DFT results

ZnAg7 in Fm-3m / DFT (LDA) / density of states within about 0.2 eV of the Fermi energy: 0.287 states/eV per atom
orthorhombic PbMg2Se2Te in Immm, +0.75% strain applied along the [001] axis / DFT (LDA) / calculated E_g^dir: 1.182 eV
tetragonal ZrNbSi2As2 in P4mm / DFT-PBEsol / heat of formation: -0.8 eV/atom
Mg3Hg2Se5 in I-4m2 / DFT-PBEsol / stiffness matrix element C13: 43.49 GPa / stiffness matrix element C33: 56.20 GPa / stiffness matrix element C44: 21.90 GPa / Poisson's ratio (Hill): 0.364 / longitudinal acoustic velocity (polycrystalline average): 3.597 km/s / isotropic aggregate V_S: 1.662 km/s
monoclinic C18H10I2O2S2 in P21/c / rVV10 / atomic volume: 13 Å³ per atom
trigonal CoNi4Al5 in P3m1, P = 2 GPa / PBEsol+DMFT / largest screened d-shell local moment in the paramagnetic phase: 0.520 μB / maximum instantaneous local moment of a d shell: 1.499 μB / ratio of the quasiparticle effective mass to the band mass: 1.565
monoclinic TaMnSe5 in P21/m, ε = +1.5% along [010], all other strain components zero / HSE12s (remark: not the ground state) / total magnetic moment per atom: 0.6 Bohr magnetons per atom
D019 WIr3, (11-20) biaxial strain, ε = +1.6% / DFT-PBEsol / density of states within about 0.2 eV of the Fermi energy: 0.548 states/eV per atom / strain energy: 17.62 meV atom⁻¹ / ⟨σ_∥⟩ (tension positive): 12.05 GPa
rhombohedral Fe7Cr6 in R-3m, (0001)-plane biaxial strain: +2%, cell clamped out of plane / SevenNet-0 (machine-learned potential) / strain energy: 11.30 meV atom⁻¹ / ⟨σ_∥⟩ (tension positive): 7.531 GPa
hexagonal Sr2PdGa3 in P63/mmc / PET-MAD-S 1.6 (machine-learned potential) / Debye temperature derived from elastic moduli: 272.8 K
hexagonal W3Se2Te4 in P-6m2 / v2-sregTM / calculated E_g^dir: 0.432 eV
tetragonal SrNi2P2 in I4/mmm / DFT-PBEsol / density of states within about 0.2 eV of the Fermi energy: 0.626 states/eV per atom
orthorhombic Ca3SiO in Imma, +2% strain applied along the [100] axis / DFT-HSE06 / calculated electronic band gap: 0.5 eV [measured: unstrained Ca3SiO (Imma): band gap = 0.87 eV (powder, diffuse reflectance)]
wolframite-type MgWO4, -1.5% strain applied along the [010] axis / DFT-r2SCAN / strain energy: 1.538 meV atom⁻¹ / stress along the uniaxial loading direction (positive for tension): -2.789 GPa
orthorhombic Zr2Co2Ni in Immm, (001) biaxial strain, ε = -1.6% / MACE-MPA-0 (machine-learned potential) / strain energy: 6.544 meV atom⁻¹ / ⟨σ_∥⟩ (tension positive): -4.383 GPa
orthorhombic Ca3CdO4 in Pmmm / BLYP (remark: doubtful: it includes the strain energy of another functional's geometry) / heat of formation: -2.7 eV/atom
cubic La3GeN in Pm-3m / DFT-HSE06 / calculated electronic band gap: 0.0 eV
trigonal GeSi4C in P3m1 / rev-vdW-DF2 / density of states within about 0.4 eV of the Fermi energy: 0.250 states/eV per atom
Ti2ZrMoSe8 in C2/m, +1.5% biaxial strain in the (100) plane / DFT-HSE06 / density of states within about 0.4 eV of the Fermi energy: 0.193 states/eV per atom / spin polarization near the Fermi level: 67.65 % / largest on-site spin moment: 1.805 μB
cubic TiNi3 in Fm-3m / DFT (LDA) / density of states within about 0.2 eV of the Fermi energy: 0.787 states/eV per atom / ⟨v_F⟩: 2.699 10⁵ m/s
orthorhombic PbCd3SeTe3 in Pmm2, (001) biaxial strain, ε = +1% / DFT-PBEsol / conduction-band effective mass: 0.25 m_e
stannite Cu2CdSnSe4, +2.25% [100]/[001] shear strain / DFT-r2SCAN / strain energy: 1.147 meV atom⁻¹ / τ_shear: 0.673 GPa
trigonal Hf3SSe2Te3 in P3m1, (0001) biaxial strain, ε = +0.8% / r2SCAN+rVV10 / atomic volume: 28 Å³ per atom
rhombohedral Zr5Al2B3 in R-3m, lattice fixed to that of Zr5Al2C3 / DFT-HSE06 / calculated electronic band gap: 0.0 eV